Calculated properties

PBEsol gives the Rh-Pd compound Rh2Pd7 (P-31m, No. 162) a K0 of 223 GPa.
PBEsol gives Cu substituting for Au (site 1 of 2) in AuAg2 (P-62m) (1 in 9) a substitution energy E_sub of 0.30 eV.
r2SCAN gives Al on the Ni site (AlNi) (site 3 of 3) in barium nickel oxide (Ba6Ni5O15) (R32, No. 155) (site fraction 1/5) a total spin magnetic moment of the cell of 3.001 μ_B and a highest spin moment of any atom of 1.795 μ_B.
r2SCAN predicts that the Au-Ag compound Au3Ag (P-6m2, No. 187) has a unit-cell edge length a of 2.889 angstrom, a unit-cell edge length c of 9.715 angstrom, a calculated density of 16.53 g cm⁻³, a mean nearest-neighbor separation of 2.889 angstrom and a shortest nearest-neighbor distance of 2.889 angstrom.
vdW-DF2 predicts that the Sc-Zr-Sn compound Sc3ZrSn2 (P-4m2, No. 115) has a density of states within about 0.4 eV of the Fermi energy of 0.885 states/eV per atom.
HSE06 gives Mo2SSeTe2 (P1, No. 1) a theoretical max. energy gap near EF of 1.112 eV and a theoretical energy gap between occupied and unoccupied states of 1.112 eV.
HSE06 gives the (11-20) surface plane of Pt-Pd compound PtPd3 (P-6m2, No. 187) (thickness t = 4.1 Å) a theoretical band gap of 0.00 eV.
WC gives the (010) surface of PbS (P21/m) (4.0 Å film) an electron affinity of 3.10 eV. In experiments on PbS (Fm-3m), the electron affinity is 4.6 eV (300 K).
PBEsol predicts that Zn3CdHg2O6 (Cm) has a volume of 12.8 Å³ per atom.
r2SCAN gives the (001) surface plane of Fe-Pt-Ni compound Fe2Pt2Ni5 (C2/m, No. 12) (thickness t = 6.2 Å) a surface formation energy of 1.69 J m⁻².
HSE06+D3(BJ) gives neutral Ta on the Nb site (TaNb) (site 2 of 2) in tantalum niobium tungsten sulfide (TaNb2WS8) (R3m, No. 160) (36 atoms/cell) a density of states within about 0.4 eV of the Fermi energy of 0.437 states/eV per atom.
HSE06 gives enargite (Cu3AsS4) (remark: doubtful: the result may owe much to the strain of another method's geometry) a theoretical energy gap between occupied and unoccupied states of 0.976 eV.
GAM predicts that Cl on the Se site (ClSe) (site 1 of 6) in magnesium cadmium selenide (MgCd2Se3) (P1, No. 1) (site fraction 1/12) (remark: doubtful: it includes the strain energy of another functional's geometry) has a substitution energy E_sub of 0.08 eV.
vdW-DF3-opt1 predicts that the (10-10) surface of Nb (P63/mmc) (9.4 Å film) has a density of states within about 0.2 eV of the Fermi energy of 1.256 states/eV per atom.
DD-r²SCANH gives Ag substituting for Hg (site 2 of 2) in Hg2Mo2O7 (P-1) (1 in 8) a theoretical energy gap between occupied and unoccupied states of 1.575 eV, a total spin magnetic moment of the cell of 0.997 μ_B and a highest spin moment of any atom of 0.288 μ_B.
r2SCAN predicts that Sc on the vanadium site (Sc(V)) in TaV2 Laves phase (Fd-3m, No. 227) (site fraction 1/16) has a substitution energy E_sub of 2.27 eV.
r2SCAN predicts that Hf on the W site (HfW) (next to 8 W) in Nb-W-Mo compound NbW3Mo2 (P4/mmm, No. 123) (site fraction 1/12) has a unit-cell edge length a of 3.189 angstrom, a unit-cell edge length c of 9.598 angstrom, an avg. dopant–NN distance (8 neighbors) of 2.797 angstrom and a relative change in volume per atom of 1.024 %.
HSE06+D3(BJ) gives GaAl2Te3 (C2/m) a theoretical min. direct gap of 2.109 eV.
r2SCAN gives MgGa (P-1) a volume of 19.0 Å³ per atom. In the lab, MgGa (I41/a) shows a volume of 19.16 Å³/atom (diffraction).
LAK predicts that a sheet of Te2As2Se (R-3m) (1 layer) has an electron affinity of 3.80 eV.
HSE06 gives the (110) surface plane of calcium niobium oxide (CaNbO4) (P-1, No. 2) (thickness t = 3.7 Å) an electron affinity of 2.65 eV.
HSE06 predicts that La substituting for Y (5-fold site) in Y4C5 (Pbam) (1 in 16) (remark: doubtful: the cells may differ in a second way, such as a distortion that only some of them made, so their differences needn't come from the stated change) has a density of states within about 0.4 eV of the Fermi energy of 0.245 states/eV per atom.
PBEsol predicts that Cu on the Pd site (CuPd) in Mg-Hf-Pd compound MgHfPd2 (P63/mmc, No. 194) (site fraction 1/16) has a substitution energy E_sub of 1.04 eV.
r2SCAN gives the (110) surface plane of Ag-Cu-Zn compound Ag4CuZn5 (P4/mmm, No. 123) (thickness t = 6.3 Å) a density of states within about 0.2 eV of the Fermi energy of 0.325 states/eV per atom.
LDA predicts that a neutral Cs vacancy (VCs) in cesium iridium fluoride (Cs2IrF6) (Fm-3m, No. 225) (36 atoms/cell) has a density of states within about 0.4 eV of the Fermi energy of 0.600 states/eV per atom, a spin polarisation in the vicinity of the Fermi level of -59.60 %, a total spin magnetic moment of the cell of 4.998 μ_B and a highest spin moment of any atom of 0.785 μ_B.
HSE06 predicts that the (010) surface of Ag3Zn3Al2 (C2/m) (4.6 Å film) (remark: doubtful: it includes the strain energy of another functional's geometry) has a surface formation energy of 0.73 J m⁻².
HSE06 predicts that a 2D form of CdSn2O2Br2 (C2/m, No. 12) (thickness 1 layer) (remark: doubtful: it includes the strain energy of another functional's geometry) has a formation enthalpy of -1.12 eV per atom.
GW (G0W0 from r²SCAN) gives Ba2Ca7Se3Te6 (Cm, No. 8) a theoretical band gap of 3.03 eV.
LDA gives a (001) film of La2Rh2Zn (about 12 Å thick (on the ordered crystal's own axes), with Pt for the outermost Rh) a density of states within about 0.2 eV of the Fermi energy of 0.754 states/eV per atom.
r²SCAN+rVV10 predicts that a neutral Se vacancy (VSe) (site 1 of 4) in hafnium tin platinum selenide (HfSnPt2Se8) (C2/m, No. 12) (24-site supercell, all Δμ = 0 relative to the elemental phases) has a defect formation enthalpy ΔHf of 2.28 eV.
HSE06 predicts that the (100) surface plane of BeCN2 (I-4m2, No. 119) (thickness t = 14.8 Å) has a theoretical band gap of 5.20 eV.
MACE-MPA-0 (machine-learned potential) predicts that the (100) surface plane of Y-Rh-Sn compound Y2RhSn (P21/m, No. 11) (thickness t = 11.6 Å) has a surface formation energy of 0.88 J m⁻².